Calculations on BGa2In2Sb5 (I-4m2) with MACE-MPA-0 (machine-learned potential) yield an elastic constant C44 of 27.41 GPa, a Poisson's ratio (Hill average) of 0.319, a Vickers hardness (empirical estimate) of 3.076 GPa, a longitudinal speed of sound in a polycrystal of 3.717 km/s, a transverse speed of sound in a polycrystal of 1.918 km/s and an elastic Debye temperature of 206.6 K.
With MN15-L, we obtain for Fe5Ga (C2/m) a density of states within about 0.2 eV of the Fermi level of 0.530 states/eV per atom, a spin polarisation near the Fermi level of -50.75 % and a largest spin moment on one atom of 2.864 μB.
Calculations on Ba2Ir (P63mc) with DFT (PBEsol) yield a resistivity times mean free path, ρλ (in the basal plane) of 32.59 10⁻¹⁶ Ω m², a resistivity times mean free path, ρλ (along c) of 21.88 10⁻¹⁶ Ω m², a Poisson's ratio (Hill average) of 0.290, a longitudinal speed of sound in a polycrystal of 1.772 km/s, a transverse speed of sound in a polycrystal of 0.964 km/s and an elastic Debye temperature of 93.39 K.
Calculations on FeGaSi (F-43m) with HSEsol (remark: doubtful: a missing or small moment may come from starting with too little spin, or none; without LO-TO splitting) yield a highest zone-center phonon of 302 cm⁻¹.
With PET-OMAD-S (machine-learned potential), we obtain for CaF2 (Fm-3m) (+2.25% shear strain between [001] and [110]) a mean lattice thermal conductivity at 300 K of 8.630 W/(m K) and a mean lattice thermal conductivity at 300 K with a single isotope of each element of 8.670 W/(m K). In the lab, unstrained CaF2 (Fm-3m) shows a thermal conductivity of 9.7 W/(m K) (Kodak Irtran 3).
Calculations on Br2ClY (C2/m) with rVV10 yield a lowest optical phonon at the zone centre (negative if imaginary) of 40.58 cm⁻¹.
Calculations on Ir2NiPt2 (R-3m) with PET-OMat-S (machine-learned potential) yield an elastic constant C44 of 103.7 GPa, a Poisson's ratio (Hill average) of 0.310, a longitudinal speed of sound in a polycrystal of 4.636 km/s, a transverse speed of sound in a polycrystal of 2.434 km/s and an elastic Debye temperature of 333.7 K.
With AM05, we obtain for MgCu2Sn2 (C2/m) a volume of 19.9 Å³ per atom.
Calculations on YbMg2Sb2 (P-3m1) with DFT (r2SCAN) yield a density of 5.542 g/cm³, a mean distance to the nearest neighbour of 2.918 Å, a lattice constant a of 4.647 Å, a lattice constant c of 7.454 Å and a mean distance from the Mg site to its 7 nearest neighbours of 3.064 Å. When YbMg2Sb2 (P-3m1) is measured, a = 4.65, c = 7.54 Å (X-ray diffraction).
Calculations on BaPdZn2 (R3m) with DFT (PBEsol) yield an elastic Debye temperature of 195.3 K.
With DFT (LDA), we obtain for CaSc2Ni3 (P4/mmm) a density of states within about 0.2 eV of the Fermi level of 0.640 states/eV per atom.
Calculations on AgScTe2 (P-3m1) with PBE0 yield a calculated band gap of 1.54 eV.
Calculations on F6SrV (R-3m) with WC (remark: doubtful: the gap is so narrow that the bands may be crossed or inverted) yield a calculated band gap of 0.03 eV.
Calculations on N2O (Pnma) (at 4 GPa) with r2SCAN+D3(BJ) (remark: without LO-TO splitting) yield a highest zone-center phonon of 2360 cm⁻¹.
Calculations on Mn3SiTa2 (R-3m) with DFT (r2SCAN) yield a volume of 13.4 Å³ per atom.
Calculations on Al3BrHg3I2S3 (P31m) with DFT (r2SCAN) yield a volume of 29.7 Å³ per atom.
With DFT (r2SCAN), we obtain for Bi2O6W (Aea2) (at 8 GPa) a change in volume of -8.291 %.
Calculations on AgCsKSb (P21/m) with DFT (PBEsol) yield an electron effective mass of 0.36 electron masses.
With DFT (PBEsol), we obtain for At2Cs2Na2O (I4/mmm) (remark: doubtful) a mean electronic relative permittivity of 3.781 and a long-wavelength refractive index (mean over directions) of 1.944.
With rVV10, we obtain for CoIrNi2Si6W2 (Fmm2) (remark: doubtful: it includes the strain energy of another functional's geometry) an energy of mixing from WCoNiSi3 and WIrNiSi3 in the Pmm2 structure of 1.794 meV/atom.
Calculations on CuLaSe3Sr (P21/m) with DFT (PBEsol) (remark: without LO-TO splitting) yield a highest zone-center phonon of 193 cm⁻¹.
Calculations on As3CdFeSbSn2 (Cm) with DFT (PBEsol) (remark: not the ground state) yield a formation energy of 0.08 eV per atom.
With AM05, we obtain for P2Pd2Ta (P-3m1) (on the lattice of ZrPd2P2) a density of states within about 0.2 eV of the Fermi level of 0.514 states/eV per atom.
Calculations on GeP4SnZn2 (I-4) with PET-MAD-S 1.6 (machine-learned potential) yield a mean lattice thermal conductivity at 300 K of 30.48 W/(m K), a lattice thermal conductivity across the c axis at 300 K of 30.99 W/(m K), a lattice thermal conductivity along the c axis at 300 K of 29.44 W/(m K) and a mean lattice thermal conductivity at 300 K with a single isotope of each element of 33.69 W/(m K).